compound & symmetry & case & experiment & method & remark & result \\
\hline
Cr4MnCaSe8 & #216 & under uniaxial strain of -0.5% in the [111] direction & - & r2SCAN & - & maximum atom-resolved spin moment 4.436 Bohr magnetons; elastic strain energy 0.115 meV/atom; uniaxial stress σ (positive in tension) -0.322 GPa \\
FeLaF6 & #225 & +1.6% biaxial strain parallel to (110), zero out-of-plane strain & - & SCAN & - & maximum atom-resolved spin moment 4.307 Bohr magnetons \\
Rb4RuO4 & C2/m & +3.38% shear strain between [100] and [010] & - & PBEsol & - & maximum atom-resolved spin moment 1.027 Bohr magnetons; elastic strain energy 0.565 meV/atom; shear component of the stress tensor 0.256 GPa \\
FeCa2N2 & #12 & - & - & HSE06 & not the ground state & maximum atom-resolved spin moment 2.654 Bohr magnetons \\
KCoO2 & P4/nmm & -2% biaxial strain in the (001) plane & - & r2SCAN+rVV10 & not the ground state & maximum atom-resolved spin moment 2.811 Bohr magnetons; elastic strain energy 7.256 meV/atom; half-trace of the in-plane stress tensor (compression negative) -4.160 GPa \\
Mn3Mg2O8 & #186 & - & - & HISS & - & maximum atom-resolved spin moment 2.741 Bohr magnetons \\
cubic manganese hexafluorozirconate & #225 & - & - & HSE06 & - & maximum atom-resolved spin moment 4.489 Bohr magnetons \\
AgTbTe2 & #113 & at 1 gigapascals & - & HSEsol & - & maximum atom-resolved spin moment 6.024 Bohr magnetons \\
WV2S5Te & Cm & - & - & HISS & - & maximum atom-resolved spin moment 1.455 Bohr magnetons \\
VMgCaI6 & #149 & - & - & LDA & - & maximum atom-resolved spin moment 2.479 Bohr magnetons \\
manganese fluorotitanate (MnTiF6) & #225 & under uniaxial strain of +2% in the [111] direction & - & PBEsol & - & maximum atom-resolved spin moment 4.309 Bohr magnetons; elastic strain energy 0.804 meV/atom; uniaxial stress σ (positive in tension) 0.854 GPa \\
VMgO3 & #63 & - & - & HISS & - & maximum atom-resolved spin moment 0.782 Bohr magnetons \\
europium dicarbide (EuC2) & #139 & under biaxial strain of +2% in the (001) plane & - & r2SCAN & - & maximum atom-resolved spin moment 6.658 Bohr magnetons; elastic strain energy 5.656 meV/atom; half-trace of the in-plane stress tensor (compression negative) 2.598 GPa \\
VTaHf2S4Se4 & #12 & - & - & HSE06+D3(BJ) & - & maximum atom-resolved spin moment 1.837 Bohr magnetons \\
MnRb2Cl4Br2 & #139 & - & - & MN15-L & - & maximum atom-resolved spin moment 3.781 Bohr magnetons \\
MgNiRuZr & #216 & in the ZrRuNiIn lattice & - & LDA & doubtful & maximum atom-resolved spin moment 0.000 Bohr magnetons \\
OsFeSrO6 & #149 & - & - & PBEsol+U+SOC & doubtful & maximum atom-resolved spin moment 2.451 Bohr magnetons; largest absolute orbital contribution to an atom's magnetic moment 0.093 Bohr magnetons \\
AlCoMn2 & #216 & under biaxial strain of +1.5% in the (110) plane & - & r2SCAN+rVV10 & doubtful: the run may have ended in a false, metastable or unconverged electronic or spin state & maximum atom-resolved spin moment 3.669 Bohr magnetons \\
molybdenum(III) chloride (MoCl3) & #167 & - & - & PBE0 & not the ground state & maximum atom-resolved spin moment 2.345 Bohr magnetons \\
ZnNiF4 & #82 & - & - & PBEsol+SOC & - & maximum atom-resolved spin moment 1.624 Bohr magnetons; largest absolute orbital contribution to an atom's magnetic moment 0.931 Bohr magnetons \\
CeNaS2 & #166 & - & - & MVS & - & maximum atom-resolved spin moment 1.072 Bohr magnetons \\
GeCu2O4 & #15 & - & GeCu2O4 (I41/amd): ordered moment 0.89 μB (for Cu, 2 K, neutron powder diffraction) & mBEEF & - & maximum atom-resolved spin moment 0.683 Bohr magnetons \\
InRuBa2O6 & #225 & - & - & HSEsol & not the ground state & maximum atom-resolved spin moment 1.789 Bohr magnetons; ν (Hill average) 0.270; longitudinal acoustic velocity (polycrystalline average) 6.365 km/s; aggregate shear-wave velocity VS 3.571 km/s; Debye temperature ΘD from the average sound velocity 498.8 K \\
VCa2O3 & #12 & - & - & optB86b-vdW & - & maximum atom-resolved spin moment 2.290 Bohr magnetons \\